* K2SnF6 (Fm-3m): HSE06@PBE computed bandgap 7.9 eV
* YSeH (P-6m2), +0.8% uniaxial strain along [11-20]: AM05 computed bandgap 1.4 eV
* NbMoN2 (P63/mmc): r2SCAN+SOC computed bandgap 0.0 eV
* MgInAlO4 (R3m): GGA-PBEsol computed bandgap 2.6 eV
* MoAl5 (P6322): GGA-PBEsol computed bandgap 0.0 eV
* zinc-blende GaAs (F-43m): HSE06 computed bandgap 1.4 eV; vs expt.: band gap 1.42 eV (cubic, direct)
* trigonal AlBPSb (P3m1): GW (G₀W₀@PBE) computed bandgap 1.2 eV
* trigonal HfZrCAs (P3m1): GGA-PBE computed bandgap 0.0 eV
* hexagonal SiSn (P6̄m2): PW91 (remark: doubtful: the gap is so narrow that the bands may be crossed or inverted) computed bandgap 0.1 eV
* chalcopyrite LiAlTe₂: HSE06 computed bandgap 3.1 eV
* cubic YAg (Pm3̄m): r²SCAN computed bandgap 0.0 eV; vs expt.: band gap 0 eV (B2 (CsCl type), a metal, no gap)
* tetragonal TaAl₂ (I4/mmm): r²SCAN computed bandgap 0.0 eV
* rhombohedral AgNO₃ (R3̄c): PBE0@PBE computed bandgap 4.2 eV
* SrBi2O6 (P-31m), on the lattice of SrSb2O6: LDA computed bandgap 1.9 eV; vs expt.: unstrained SrBi2O6 (P-31m): optical gap 2.0 eV (diffuse reflectance)
* rock-salt SrS (Fm3̄m): GGA-PBEsol computed bandgap 2.3 eV; vs expt.: band gap 4.1 eV (298 K)
* IrCu2 (I4/mmm): r²SCAN computed bandgap 0.0 eV
* tetragonal MgZnO₂ (P4̄m2), +1.6% (100) biaxial strain, out-of-plane dimension fixed: HSE06@PBE computed bandgap 3.6 eV; vs expt.: MgZnO2 (alloy, P63mc): band gap 4.5 eV (film)
* rock-salt BaSe (Fm3̄m), -1% axial strain in the [110] direction: GW (G₀W₀@PBE) computed bandgap 3.1 eV; vs expt.: unstrained BaSe (NaCl structure, Fm-3m): band gap 3.42 eV (2 K, indirect, X-Gamma)
* Ga2AlPAs2 (I-4m2): PBE+D2 computed bandgap 1.3 eV
* cubic K₂Te (Fm3̄m), +2% strain along the [001] axis, no transverse cell relaxation: SCAN computed bandgap 2.5 eV
* rhombohedral RbYS₂ (R3̄m), -0.8% equibiaxial strain in (0001): HSE06@PBE computed bandgap 3.3 eV; vs expt.: RbYS2 (R-3m): band gap 4.04 eV (doped, band edge in photoluminescence excitation)
* zinc-blende CdTe (F4̄3m), +2% equibiaxial strain in (001): GW (G₀W₀@PBEsol) computed bandgap 1.2 eV; vs expt.: unstrained CdTe (zinc blende, F-43m): band gap 1.5 eV
* cubic Li₈Se₃O (Pm3̄m): PBE+D3(BJ) computed bandgap 2.5 eV
* fluorite-type BaF₂, P = 7.5 GPa: GGA-PBE computed bandgap 7.1 eV; vs expt.: BaF2 (Fm-3m) at ambient pressure: band gap 10.5 eV
* tetragonal Zn₂SSe (P4̄m2): GW (G₀W₀@PBE) computed bandgap 2.7 eV
* Ru3Mo (Pm-3m): GGA-PBEsol computed bandgap 0.0 eV
* cubic CsLi₃F₄ (Pm3̄m): HSE06@PBE computed bandgap 5.1 eV
* rock-salt MgS (Fm-3m), -1% biaxial strain in the (001) plane: HSE06@PBE computed bandgap 3.9 eV
* cubic SrClF (F4̄3m): LDA computed bandgap 5.8 eV
* Ti2CS (P63/mmc): PW91+SOC computed bandgap 0.0 eV; vs expt.: band gap 0 eV (MAX phase, a metal, no gap)
* antifluorite Na₂Te: GW (G₀W₀@PBE) computed bandgap 3.5 eV
* CsCl-type VRu: PBE+SOC computed bandgap 0.0 eV; vs expt.: band gap 0 eV (CsCl type, a metal, no gap)